Simulation summary

With SCAN, we obtain for GaLuO3 (Cm) a cell volume per atom of 16.4 Å³ per atom.
With PET-MAD-S 1.6 (machine-learned potential), we obtain for CsF2Na (P4/mmm) a shear modulus (VRH average) of 13.72 GPa, an aggregate Young's modulus Y (VRH) of 35.97 GPa, a C11 of 50.82 GPa, a C12 of 28.22 GPa, a C13 of 15.23 GPa and a C33 of 66.36 GPa.
With r2SCAN+D3(BJ), we obtain for AuBr (gold(I) bromide) (P6_3mc) (remark: doubtful: it includes the strain energy of another functional's geometry) an E_form of 0.03 eV/atom. In the lab, AuBr (phase not stated) shows a formation enthalpy of -14 kJ/mol (298 K).
With DFT (PBE), we obtain for HfO6Sr2Zr (P4/mbm) (remark: doubtful) a hole effective mass m_h* harmonically averaged over directions of 2.507 m₀.
With RPBE, we obtain for Rh2NiCu2Al5 (C2/m) (+0.8% uniaxial strain along [010]) a calculated band gap of 0.00 eV.
With r2SCAN meta-GGA, we obtain for N5Ti3V2 (R-3m) (pressure: 5 GPa) (remark: doubtful) a N(E) within ~0.2 eV of E_F of 0.478 states/eV per atom.
With DFT (PBE), we obtain for Al2BN4Sc (P-42m) a cell volume per atom of 10.3 Å³ per atom.
Calculations on LiReO4 (Fd-3m) with SevenNet-l3i5 (machine-learned potential) yield a cell volume per atom of 14.4 Å³ per atom. Experiment gives LiReO4 (P-1) a volume of 14.47 Å³/atom (diffraction).